Simulation summary

When γ-titanium aluminide (space group P4/mmm) is calculated with GGA-PBEsol, the formation energy from the elements is -0.4 eV atom⁻¹. Experiment gives TiAl (P4/mmm) a formation enthalpy of -72.7 kJ/mol, or -0.377 eV per atom. When CNNbTi (space group P3m1) is calculated with WC, the density of states N(E) averaged over approximately E_F ± 0.2 eV is 0.448 states/eV per atom and the Fermi velocity averaged over the Fermi surface is 3.278 10⁵ m/s. We ran GGA-PBEsol on tetragonal zinc fluoride (remark: without LO-TO splitting) and found that its highest-frequency Γ mode without LO–TO splitting is 509 cm-1. Experimentally, it has a highest zone-centre phonon of 522 cm⁻¹ (rutile, single crystal, B2g mode). When MoPt (space group Pmma) (+1.5% biaxial strain in the (010) plane) is calculated with LDA, the volume is 15 Å³/atom. When C (space group Fd-3m) (+0.8% uniaxial strain along [001]) is calculated with PET-OMAD-S (machine-learned potential), the volume is 6 Å³/atom. In the lab, unstrained C (Fd-3m) shows a volume of 5.67 Å³/atom (303 K, diffraction). When scheelite strontium tungstate (space group I41/a) is calculated with PET-OMAD-S (machine-learned potential) (remark: without LO-TO splitting), the highest-frequency Γ mode without LO–TO splitting is 906 cm-1. As measured, SrWO4 (I41/a) has a highest zone-centre phonon of 921 cm⁻¹ (room-temperature Raman scattering). We ran GGA-PBEsol on delta-Al3Pd2 and found that its bulk modulus B is 141 GPa. When hexagonal lanthanum oxysulfide is calculated with rSCAN, the directional harmonic mean hole mass ⟨1/m_h*⟩⁻¹ is 1.574 mₑ. We ran GGA-PBEsol on Mg2Se4Si (space group Fd-3m) and found that its bulk modulus B is 64 GPa. When Cu2ICl (space group P-4m2) is calculated with GGA-PBEsol (remark: doubtful: the cell and its end members may not have kept one structure), the mixing energy relative to CuI and CuCl in the F-43m structure is 26.22 meV per atom. We ran rSCAN on C2HfSi (space group P3m1) (uniaxial strain ε = +1% along [1-100]) and found that its directional harmonic mean hole mass ⟨1/m_h*⟩⁻¹ is 1.344 mₑ, its energy difference ΔE with respect to the unstrained lattice is 0.884 meV per atom and its σ_uniaxial (tensile > 0) is 2.231 GPa. When LaZn (space group Pm-3m) is calculated with GGA-PBEsol, the density of states N(E) averaged over approximately E_F ± 0.2 eV is 0.993 states/eV per atom, the Fermi velocity averaged over the Fermi surface is 4.281 10⁵ m/s, the G_VRH is 27.02 GPa, the VRH Young's modulus is 69.15 GPa, the elastic modulus C11 is 72.82 GPa and the elastic modulus C12 is 42.01 GPa.